{"formula": "MgPt2Zn2Ga2", "sg": "R-3m", "xc": "DFT-r2SCAN", "mean atomic volume [Å^3/atom]": 16}
{"formula": "monoclinic La8Co2Rh3", "sg": "No. 12", "xc": "DFT-r2SCAN", "mean atomic volume [Å^3/atom]": 29}
{"formula": "rhombohedral Sr3Ca3TiS8", "sg": "No. 166", "xc": "r²SCAN+rVV10", "mean atomic volume [Å^3/atom]": 25}
{"formula": "Ca4Pt3Bi8", "sg": "P-4m2", "xc": "r²SCAN+rVV10", "mean atomic volume [Å^3/atom]": 27}
{"formula": "monoclinic Mn4OF8", "sg": "No. 9", "xc": "r²SCAN+U", "mean atomic volume [Å^3/atom]": 14}
{"formula": "orthorhombic Sr4AgAuN", "sg": "No. 63", "xc": "DFT-r2SCAN", "mean atomic volume [Å^3/atom]": 30}
{"formula": "monoclinic Na3Fe2(PO4)3", "sg": "No. 15", "xc": "r²SCAN+U", "mean atomic volume [Å^3/atom]": 12, "expt.": "volume = 11.75 Å³/atom (diffraction)"}
{"formula": "monoclinic Fe5Co3", "sg": "No. 5", "xc": "DFT-r2SCAN", "mean atomic volume [Å^3/atom]": 11}